TiCoSi (space group P-62m); rev-vdW-DF2; theoretical band gap: 0.00 eV
Be2Al2Si2P5N (space group P1), -2.4% uniaxial strain along [100]; DFT-r2SCAN; energy relative to the unstrained cell: 5.335 meV/atom; uniaxial stress, positive in tension: -4.467 GPa
SrNiSn₂Ge (space group I4mm); r2SCAN+rVV10; energy of formation: -0.48 eV/atom
LiRbHgTe (space group F-43m); DFT-HSE06; energy of formation: -0.63 eV/atom
LiNi₂As₂ (space group Fmmm); DFT-PBEsol; density of states within about 0.4 eV of the Fermi level: 0.570 states/eV per atom; highest zone-centre vibration of the computed cell: 282.8 cm⁻¹
TeO₃ (space group Pnnm); rVV10; theoretical band gap: 0.61 eV; vs observed: TeO3 (VF3-type rhombohedral (phase I, beta-TeO3), R-3c): band gap = 3.25 eV (powder)
CdGaSbSe (space group R3m); DFT-PBEsol; lowest optical phonon at the zone centre (negative if imaginary): 38.53 cm⁻¹
TaZr2Si3C6 (space group P3m1); rMS-RPBEl; volume: 13.0 Å³/atom
ordered Ga₁.₅Al₁.₅N₂As (space group P3m1); DFT-r2SCAN; energy of formation: -0.50 eV/atom
ZnSiS₃ (space group R-3); optPBE-vdW; energy of formation: -0.64 eV/atom
Ta₂CoIr₃ (space group R-3m); SevenNet-0 (machine-learned potential); elastic constant C44: 56.63 GPa; Poisson's ratio (Hill average): 0.400; longitudinal speed of sound in a polycrystal: 4.443 km/s; transverse speed of sound in a polycrystal: 1.818 km/s; elastic Debye temperature: 248.4 K
SrRhGeSi2 (space group I4mm); LDA+SOC; energy of formation: -0.68 eV/atom
Zr₂ZnIn (space group Cmmm); DFT-PBEsol; volume: 19.6 Å³/atom
MgZn4S4Se (space group R3m), +3% biaxial strain in the (0001) plane, other dimensions held; DFT-r2SCAN (remark: without LO-TO splitting); top optical phonon: 368 cm-1
Nb₄TaC₂N₃ (space group P-6m2); DFT-HSE06; theoretical band gap: 0.00 eV
ordered GeS₀.₅Se₁.₅ (space group P-1); rVV10 (remark: without LO-TO splitting); top optical phonon: 288 cm-1